Measurements on Si0.5Ge0.5 (alloy, amorphous) find an optical gap of 1.45 eV (film, hydrogenated a-Si,Ge:H, about 50 at.% Ge, glow discharge, Tauc plot).
Task: estimate the HSE06 result for trigonal SiGe (space group P3m1, #156) (under biaxial strain of +1% in the (0001) plane).
Answer: theoretical VBM–CBM gap 1.0 eV

Q: What does r2SCAN+D3(BJ) give for monoclinic VO4 (space group C2/c, #15)?
A: The formation energy is -1.2 eV atom⁻¹.

Task: estimate the r2SCAN result for MgZn4O5 (space group I-4m2) (-0.75% uniaxial strain along [001]).
Answer: unit-cell edge length a 3.238 Å, lattice parameter c 22.57 Å, ρ 5.133 g/cc, mean nearest-neighbour distance 1.971 Å, shortest O–neighbor distance in the first coordination shell 1.959 Å and longest O bond length in the first coordination shell 1.979 Å

Q: What does PBEsol give for orthorhombic TaNb3As2Bi2 (space group Pmm2, #25) (ε_[001] = +1.5%, uniaxial)?
A: The average volume per atom is 20 Å³/atom.

Task: estimate the PBE result for monoclinic CoPtIr2Si4 (space group Pm, #6).
Answer: formation energy -0.7 eV atom⁻¹

Q: What does PET-OMat-S (machine-learned potential) give for trigonal Ti2NbN3 (space group P-3m1, #164) (remark: without LO-TO splitting)?
A: The maximum zone-center phonon frequency (no LO-TO splitting) is 567 1/cm.

Q: What does LDA give for monoclinic SnGe10Si (space group Pm, #6)?
A: The average volume per atom is 23 Å³/atom.

Q: What does vdW-DF give for orthorhombic ZnVO3 (space group Cmcm, #63)?
A: The electron band mass is 1.58 m0.

Task: estimate the PBE result for TiSi (space group Fm-3m).
Answer: second-order elastic constant C44 0.97 GPa and Poisson's ratio (Voigt–Reuss–Hill average) 0.408

Task: estimate the PBEsol result for cubic Al2AsSb (space group F-43m, #216) (under biaxial strain of -1% in the (001) plane).
Answer: ρ 4.036 g/cc, mean nearest-neighbour distance 2.521 Å, shortest Al–neighbor distance in the first coordination shell 2.486 Å, longest Al bond length in the first coordination shell 2.631 Å and perpendicular strain ε_⊥ along the (001) normal 0.995 %

Q: What does PBE+U give for cubic YMn4Cu3O12 (space group Im-3, #204)?
A: The formation energy is -1.8 eV atom⁻¹.

When NaSn2As2 (R-3m) at ambient pressure is measured, the band gap is 0 eV (a metal, no gap).
Q: What does PBEsol give for rhombohedral NaSn2As2 (space group R-3m, #166) (at 3 GPa)?
A: The theoretical VBM–CBM gap is 0.0 eV.

Q: What does r2SCAN give for MgCd3S4 (space group Pm) (on the lattice of MgZn3S4)?
A: The electron band mass is 0.22 m0.

Task: estimate the r2SCAN result for tetragonal Sn4ZnSe5 (space group I4/mmm, #139) (at 3 GPa).
Answer: unit-cell edge length a 4.151 Å, lattice parameter c 28.86 Å, ρ 6.245 g/cc, mean nearest-neighbour distance 2.690 Å, shortest Se–neighbor distance in the first coordination shell 2.498 Å and longest Se bond length in the first coordination shell 3.132 Å

Task: estimate the HSE06@PBE result for antifluorite Li2Te (space group Fm-3m, #225).
Answer: theoretical VBM–CBM gap 3.1 eV

Task: estimate the PBE result for monoclinic VTiNbO6 (space group Cm, #8) (under biaxial strain of +3% in the (001) plane).
Answer: average volume per atom 12 Å³/atom

Q: What does PBEsol give for HfTi3O8 (space group Cm) (-1% biaxial strain in the (100) plane)?
A: The average volume per atom is 12 Å³/atom.

Task: estimate the r2SCAN result for monoclinic CaVAsO6 (space group Cm, #8) (under biaxial strain of +1% in the (001) plane).
Answer: longest O bond length in the first coordination shell 1.966 Å

Task: estimate the PBEsol result for tetragonal Ni12HgAl3 (space group P4/mmm, #123).
Answer: net magnetic moment μ 0.2 μB/atom

Task: estimate the SCAN result for Ga2NAs (space group P3m1).
Answer: DOS near E_F (about ±0.2 eV) 0.132 states/eV per atom

As measured, PbSnO3 (Fd-3m) has a band gap of 2.8 eV (powder, UV-vis diffuse reflectance).
Task: estimate the HSE06@PBE result for cubic perovskite PbSnO3 (space group Pm-3m, #221).
Answer: theoretical VBM–CBM gap 2.6 eV

Task: estimate the PBEsol result for rhombohedral ScSbSe3 (space group R3m, #160) (remark: doubtful).
Answer: electron band mass 0.43 m0

Task: estimate the PBE+D3 result for β-Si3N4 ([11-20], [1-100] shear strain component = +1.5%).
Answer: harmonic mean of the directional hole effective masses 1.003 m0, strain energy 0.793 meV/atom and shear stress 1.570 GPa

Q: What does PBE give for monoclinic Ti8Si5Ge3 (space group Cm, #8)?
A: The shortest Ti–neighbor distance in the first coordination shell is 2.511 Å and the longest Ti bond length in the first coordination shell is 3.303 Å.